## Au2AgSn [P-6m2]
SevenNet-l3i5 (machine-learned potential) results
average volume per atom: 23 Å^3/atom

## Sn2GeSiO8 [C2/m]
rigid-ion Morse (force field) results
average volume per atom: 10 Å^3/atom

## Ni2Si [P-62m]
DFT-PBEsol results
average volume per atom: 11 Å^3/atom
measured: Ni2Si (P63/mmc): volume = 10.51 Å³/atom (diffraction)

## brizziite (sodium antimonate), +0.5% isotropic strain within the (0001) plane
DFT-PBEsol results
average volume per atom: 13 Å^3/atom
measured: unstrained NaSbO3 (R-3): volume = 12.92 Å³/atom (diffraction)

## KAu$_3$S$_2$ [C2/m]
DFT-PBE results
average volume per atom: 28 Å^3/atom

## ordered In$_{0.5}$Ga$_{0.25}$Al$_{0.25}$P [P$\bar{4}$m2]
DFT-PBE results
average volume per atom: 23 Å^3/atom

## MoVC$_2$ [Pmma], +1.5% isotropic strain within the (010) plane
PET-MAD-S 1.6 (machine-learned potential) results
average volume per atom: 10 Å^3/atom

## Pb$_2$HgSeTe$_2$ [P$\bar{3}$m1]
r2SCAN+SOC results
average volume per atom: 31 Å^3/atom

## BaCo$_2$CN [Fmmm], +1.5% isotropic strain within the (001) plane
MACE-MPA-0 (machine-learned potential) results
average volume per atom: 17 Å^3/atom

## ordered Sn$_{0.5}$Ge$_{0.5}$Pb$_2$ [P3m1], at p = 1.5 GPa
MACE-MPA-0 (machine-learned potential) results
average volume per atom: 36 Å^3/atom

## Hf$_3$Cr$_2$In$_3$ [P6$_3$/mcm]
DFT-PBE results
average volume per atom: 20 Å^3/atom

## ordered In$_{0.25}$Ga$_{0.75}$Se$_{0.25}$S$_{0.75}$ [P3m1]
PET-OMAD-S+D3(BJ) (machine-learned potential) results
average volume per atom: 22 Å^3/atom

## LiCaAuAl [F$\bar{4}$3m]
DFT-PBEsol results
average volume per atom: 18 Å^3/atom

## ordered Ta$_{0.5}$Nb$_{0.5}$Si [R$\bar{3}$m], at p = 4 GPa
DFT-r2SCAN results
average volume per atom: 17 Å^3/atom

## Sr$_2$LaTaAs$_4$ [C2/m], [010] axis strained uniaxially by +0.5%
DFT-PBE results
average volume per atom: 27 Å^3/atom

## Lu3NiGa5 [P-62m], +1% uniaxial strain along [0001]
MS2 results
average volume per atom: 18 Å^3/atom

## CdZnW2O8 [P2], +0.8% biaxial strain in the (100) plane
DFT-PBE results
average volume per atom: 12 Å^3/atom

## TiMoN$_2$ [P6$_3$/mmc], -3% isotropic strain within the (0001) plane
DFT-PBE results
average volume per atom: 9 Å^3/atom

## In$_2$Ga$_3$AlSb$_6$ [P3m1]
DFT-PBEsol results
average volume per atom: 31 Å^3/atom

## bismuth tellurochloride [P6$_3$mc]
r2SCAN+D3(BJ) results
average volume per atom: 33 Å^3/atom

## pyrochlore lutetium titanate, at p = 8 GPa
DFT-PBEsol results
average volume per atom: 11 Å^3/atom

## Zr$_2$V$_3$W$_4$Mo [Cmm2]
DFT-r2SCAN results
average volume per atom: 16 Å^3/atom

## Hg$_2$Zn$_4$Se$_3$Te$_3$ [P3m1]
DFT (LDA) results
average volume per atom: 26 Å^3/atom

## FeNiP$_2$I$_2$ [Pm], at p = 6 GPa
DFT-r2SCAN results
average volume per atom: 18 Å^3/atom

## Co$_2$Cu$_3$Al$_2$ [R3m]
DFT-PBEsol results
average volume per atom: 12 Å^3/atom

## YReOs2Si2 [Cmmm], at 4.5 GPa
DFT-PBE results
average volume per atom: 16 Å^3/atom

## Heusler MnNi2Sn [Fm-3m]
MACE-MPA-0 (machine-learned potential) results
average volume per atom: 14 Å^3/atom
measured: volume = 13.85 Å³/atom (diffraction)

## Sn$_7$C [P$\bar{4}$3m]
DFT-PBEsol results
average volume per atom: 29 Å^3/atom

## Pb2InVO6 [Pmm2], +1% biaxial strain in the (001) plane
rev-vdW-DF2 results
average volume per atom: 15 Å^3/atom

## Al3As2Sb [P3m1]
r2SCAN+D3(BJ) results
average volume per atom: 25 Å^3/atom

## Ga$_3$Te$_4$ [Fd$\bar{3}$m]
PET-MAD-S 1.6 (machine-learned potential) results
average volume per atom: 29 Å^3/atom

## ZrTaNbN$_3$ [C2/m]
DFT (LDA) results
average volume per atom: 11 Å^3/atom